Calculated properties

DFT (LDA) run on Ag3In (P-3m1), (10-10) surface, 7.8 Å film finished: work function = 4.49 eV
DFT (LDA) run on HfSeTe (P3m1), free-standing 2D crystal, 3 layers (remark: doubtful) finished: work function = 5.01 eV
DFT (LDA) run on NaCd(010) slab (Pmmn), 5.2 Å film finished: work function = 2.78 eV
DFT (r2SCAN) run on iridium ditelluride(100) slab (C2/m), 10.0 Å film finished: work function = 4.85 eV; vs observed: IrTe2 (P-3m1): work function = 5.3 eV (single crystal, (001) face, 298 K, photoemission secondary-electron edge)
DFT (PBE) run on MoMn(100) slab (Cmmm), 7.8 Å film finished: work function = 3.78 eV
DFT (PBEsol) run on WPtPd (Imm2), (100) surface, 6.9 Å film finished: work function = 4.93 eV
DFT (PBE) run on Ni2GeSi, (100)-oriented film, about 9 Å thick, with Pt for the outermost Ge finished: work function = 5.00 eV
DFT (LDA) run on NbSe2 (R-3m), sheet, 3 layers finished: work function = 5.25 eV; vs observed: NbSe2 (P63/mmc): work function = 5.9 eV
rev-vdW-DF2 run on GeSb2SeTe3 (R3m), free-standing 2D crystal, 2 layers (remark: doubtful) finished: work function = 5.24 eV
DFT (PBE) run on Co2Cu (P2/m), (001) surface, 12.3 Å film finished: work function = 4.88 eV
rSCAN run on GaP (R-3m), (0001) surface, 12.9 Å film finished: work function = 4.65 eV; vs observed: GaP (F-43m): work function = 4.8 eV
DFT (PBE) run on CaF2-type nickel disilicide(110) slab, 3.8 Å film finished: work function = 4.32 eV; vs observed: NiSi2 (Fm-3m): work function = 5.03 eV
DFT (PBE) run on ZrTiSi4(010) slab (Amm2), 9.0 Å film finished: work function = 4.37 eV
DFT (PBEsol) run on molybdenum, (111)-oriented film, about 10 Å thick, with W for the outermost Mo finished: work function = 4.29 eV
DFT (r2SCAN) run on VMoN2(10-10) slab (P-3m1), 7.2 Å film finished: work function = 4.42 eV
DFT (PBEsol) run on PtNiGe2(010) slab (Pmc21), 12.1 Å film finished: work function = 4.69 eV